* Co3Pd4 [C2/m]: r²SCAN ΔEf 0.04 eV atom⁻¹
* zirconium tin oxide ZrSnO4 [No. 13]: GGA-PBEsol ΔEf -2.58 eV atom⁻¹
* Cu2InBSe4 [No. 121]: r2SCANh ΔEf -0.40 eV atom⁻¹
* bismuth zirconium oxide Bi6ZrO12 [No. 148]: r2SCAN+rVV10 ΔEf -1.59 eV atom⁻¹
* low-temperature phase MnBi [P63/mmc]: r²SCAN ΔEf -0.04 eV atom⁻¹; vs lab value: formation enthalpy -19.7 kJ/mol
* Zr-Ti-Al compound ZrTi3Al4 [No. 123]: r²SCAN ΔEf -0.43 eV atom⁻¹
* potassium hafnium selenide KHf4Se8 [No. 166]: r²SCAN ΔEf -1.59 eV atom⁻¹
* silver magnesium manganese oxide Ag2MgMnO4 [No. 10]: r²SCAN ΔEf -1.63 eV atom⁻¹
* Mg-Ni-Sn compound MgNi2Sn2 [No. 59]: r²SCAN ΔEf -0.24 eV atom⁻¹
* Hf2Se3 [Cc]: r²SCAN ΔEf -1.46 eV atom⁻¹
* Li2MgIn8 [P4/mmm]: r²SCAN ΔEf -0.15 eV atom⁻¹
* Zn2TeSe [No. 122]: r²SCAN ΔEf -0.69 eV atom⁻¹
* rubidium copper palladium selenide RbCuPdSe5 [No. 11]: r²SCAN ΔEf -0.51 eV atom⁻¹
* Ca-Cu-In compound CaCuIn2 [No. 63]: r²SCAN ΔEf -0.41 eV atom⁻¹
* Hf4BN3 [No. 12]: r²SCAN ΔEf -1.65 eV atom⁻¹
* SbSe [No. 164]: r2SCAN+rVV10 ΔEf -0.22 eV atom⁻¹
* nickel indium antimonide Ni4InSb [No. 187]: r²SCAN ΔEf -0.06 eV atom⁻¹
* CuScSeS [No. 156]: r²SCAN ΔEf -1.38 eV atom⁻¹
* Na5Tm4Si4O16F [No. 82]: r2SCAN+rVV10 ΔEf -3.28 eV atom⁻¹
* hafnium silicide Hf3Si [No. 86]: r²SCAN ΔEf -0.55 eV atom⁻¹
* indium aluminum arsenide In2AlAs3 [No. 44]: r2SCAN+rVV10 ΔEf -0.44 eV atom⁻¹
* GeSiTe3 [No. 14]: r2SCAN+rVV10 ΔEf 0.04 eV atom⁻¹
* K2Cu3Ge4SiO14 [No. 2]: r2SCAN+U ΔEf -1.81 eV atom⁻¹
* orthorhombic magnesium silicon nitride [No. 33]: r²SCAN ΔEf -1.37 eV atom⁻¹
* InGeO2 [R-3m]: r²SCAN ΔEf -1.22 eV atom⁻¹
* magnesium mercury telluride Mg2HgTe3 [No. 36]: r²SCAN ΔEf -0.76 eV atom⁻¹
* Ba3CaTiWO9 [No. 186]: HSE ΔEf -2.96 eV atom⁻¹
* Sc-Pd-Al compound Sc2PdAl [No. 123]: r²SCAN ΔEf -0.70 eV atom⁻¹
* Ti2O(PO4)2 [No. 12]: r²SCAN ΔEf -2.84 eV atom⁻¹
* calcium tin hydride Ca5Sn3H [No. 140]: r²SCAN ΔEf -0.77 eV atom⁻¹
* tetragonal AGS: r2SCANh ΔEf -0.67 eV atom⁻¹; vs lab value: formation enthalpy -302.8 kJ/mol (298 K, EMF)
* Ho-Fe-Al compound HoFe2Al [No. 166]: r²SCAN ΔEf -0.22 eV atom⁻¹